{"formula": "monoclinic Pb3Te2Br2", "sg": "C2/m", "xc": "r2SCAN meta-GGA", "a [angstrom]": 15.17, "unit-cell edge length b [angstrom]": 4.579, "c lattice constant [angstrom]": 7.957, "density ρ [g/cm³]": 6.419, "average distance from each atom to its closest neighbor [angstrom]": 3.083, "angle β between the conventional lattice vectors a and c [°]": 103.9}
{"formula": "Ruddlesden-Popper Ba2SnO4", "case": "+2% uniaxial strain parallel to [110]", "xc": "HSE06 hybrid DFT", "a [angstrom]": 4.189, "c lattice constant [angstrom]": 13.19, "density ρ [g/cm³]": 6.566, "average distance from each atom to its closest neighbor [angstrom]": 2.227, "shortest Sn–neighbor distance in the first coordination shell [angstrom]": 2.052, "longest Sn–X distance (X = first-shell neighbor) [angstrom]": 2.095, "experimental value": "Ba2SnO4 (I4/mmm): density = 6.4 g/cm³ (nanostructure, experimental, nanocrystalline powder, hydrostatic in toluene); unstrained Ba2SnO4 (K2MgF4 type, I4/mmm): a = 4.14, c = 13.295 Å"}
{"formula": "Sr6AgIn", "sg": "I4/mmm", "case": "+0.75% uniaxial strain along [110]", "xc": "r2SCAN meta-GGA", "a [angstrom]": 5.819, "c lattice constant [angstrom]": 20.69, "density ρ [g/cm³]": 3.547, "average distance from each atom to its closest neighbor [angstrom]": 3.618, "shortest Ag–neighbor distance in the first coordination shell [angstrom]": 3.459, "longest Ag–X distance (X = first-shell neighbor) [angstrom]": 3.459}
{"formula": "C7H5F2NO", "sg": "P21", "case": "at 6 GPa", "xc": "r²SCAN+D3(BJ)", "a [angstrom]": 4.206, "unit-cell edge length b [angstrom]": 8.154, "c lattice constant [angstrom]": 7.397, "density ρ [g/cm³]": 2.065, "average distance from each atom to its closest neighbor [angstrom]": 1.166, "shortest F–neighbor distance in the first coordination shell [angstrom]": 1.342, "experimental value": "C7H5F2NO (P21): a = 4.468, b = 8.486, c = 8.881 Å (single crystal, 123 K, single-crystal X-ray diffraction, on the paper's own axes)"}